crystal & symmetry & method & volume [Å³ per atom] & measured \\
\hline
trigonal FeMn & P3̄m1 & PET-OMat-S (machine-learned potential) & 11 & - \\
Pt3Al & Pm-3m & DFT-r2SCAN & 15 & - \\
IrRhZnAl & P-43m & MACE-MPA-0 (machine-learned potential) & 14 & - \\
cubic Fe₃Ta & Pm3̄m & SevenNet-0 (machine-learned potential) & 13 & - \\
W3TaMo2Al2 & Pmm2 & PET-OMAD-S (machine-learned potential) & 15 & - \\
triclinic Ag₃Hg₂In₃Se₂Te₆ & P1 & r²SCAN+D4 & 32 & - \\
tetragonal BrCsO₄ & I4₁/amd & DFT-HSE06 & 21 & volume 20.42 Å³/atom (diffraction) \\
orthorhombic CrIr₅ & Amm2 & DFT-PBEsol & 14 & - \\